{"compound": "ScPb2BiO6", "space_group": "Imm2", "method": "optB86b-vdW", "computed band gap [eV]": 1.5}
{"compound": "cubic HfO2", "space_group": "Fm-3m, #225", "measured": "HfO2 (P21/c): shear modulus 109.2 GPa (powder, sonic resonance at room temperature); HfO2 (monoclinic, P21/c): Young's modulus 240 GPa (298 K); HfO2 (phase not stated): Poisson's ratio 0.2", "method": "DFT-PBEsol", "VRH shear modulus G [GPa]": 120.7, "aggregate Young's modulus Y (VRH) [GPa]": 315.4, "elastic stiffness c12 [GPa]": 110.4, "elastic stiffness c44 [GPa]": 72.49, "νH": 0.307}
{"compound": "InFeO3", "space_group": "P63/mmc", "system": "-3% biaxial strain in the (0001) plane", "method": "PET-OMat-S (machine-learned potential)", "strain-induced change in total energy [meV atom⁻¹]": 24.34, "average in-plane stress (tensile positive) [GPa]": -10.99}
{"compound": "Ba2AlTaO6", "space_group": "P4/mmm, #123", "method": "MS2", "computed band gap [eV]": 1.0}
{"compound": "PdNi3Si4", "space_group": "Pm, #6", "method": "PET-OMat-S (machine-learned potential)", "volume [Å3/atom]": 13}
{"compound": "Al2PAs", "space_group": "R3m, #160", "system": "uniaxially strained by -1.5% along [1-100]", "method": "GFN1-xTB (tight binding)", "strain-induced change in total energy [meV atom⁻¹]": 1.383, "stress along the uniaxial loading direction (positive for tension) [GPa]": -1.362}
{"compound": "PtCoO2", "space_group": "R-3m, #166", "method": "DFT-PBEsol", "mean magnitude of the group velocity on the Fermi surface [10⁵ m/s]": 6.618}
{"compound": "Mg2Zn2STe3", "space_group": "Pm, #6", "system": "under biaxial strain of +1.6% in the (001) plane", "method": "PBE+D3(BJ)", "electron effective mass m* [m0]": 0.12}
{"compound": "HfTi2VSi4", "space_group": "Pmmm", "method": "PET-OMat-S (machine-learned potential)", "bulk elastic modulus [GPa]": 133}
{"compound": "NaLaZr2O6", "space_group": "I-42m, #121", "method": "MACE-MPA-0 (machine-learned potential)", "enthalpy of formation [eV per atom]": -3.3}
{"compound": "matlockite (PbFCl)", "space_group": "P4/nmm", "system": "-0.75% biaxial strain in the (001) plane", "method": "CHGNet 0.3.0 (machine-learned potential)", "strain-induced change in total energy [meV atom⁻¹]": 0.404, "average in-plane stress (tensile positive) [GPa]": -0.344}
{"compound": "BaCaSn2O6", "space_group": "P4/mmm, #123", "method": "DFT-PBEsol", "enthalpy of formation [eV per atom]": -2.2}
{"compound": "LaCrO3", "space_group": "Pnma", "system": "spins alternating (110) planes", "method": "PBE+U", "remark": "doubtful: it includes the strain energy of another functional's geometry", "energy difference ΔE relative to the ferromagnetically initialised solution [meV per Cr atom]": -33.44}
{"compound": "RuCuAl4", "space_group": "P4/nmm, #129", "system": "under biaxial strain of -1% in the (001) plane", "method": "DFT-r2SCAN", "volume [Å3/atom]": 16}
{"compound": "TaW3S8", "space_group": "Pmm2, #25", "method": "r²SCAN+D3(BJ)", "volume [Å3/atom]": 18}
{"compound": "CuSnO3", "space_group": "C2/m, #12", "method": "DFT-PBEsol", "magnetization M [Bohr magnetons per atom]": 0.2}